Calculated properties

[HSE06 hybrid DFT] tetragonal BiYO4 (I41/amd): calculated band gap = 2.5 eV
[r2SCAN meta-GGA] tetragonal Pd8P (I4/mmm): calculated band gap = 0.0 eV
[HSE06 hybrid DFT] Cs2PtAs2 (Cmcm): calculated band gap = 1.4 eV
[evGW0] BiBO3 (P21/c): calculated band gap = 5.0 eV
[HSE06 hybrid DFT] orthorhombic CuLaPbS3 (Pnma): calculated band gap = 2.3 eV [measured: CuLaPbS3 (orthorhombic): band gap 1.5 eV (approximate)]
[r2SCAN meta-GGA] NbCo2B (Cmcm): calculated band gap = 0.0 eV
[DD-r2SCANH] alpha-Al2O3 (R-3c): calculated band gap = 10.3 eV [measured: band gap 8.8 eV]
[r2SCAN+rVV10] cubic cesium strontium bromide: calculated band gap = 4.9 eV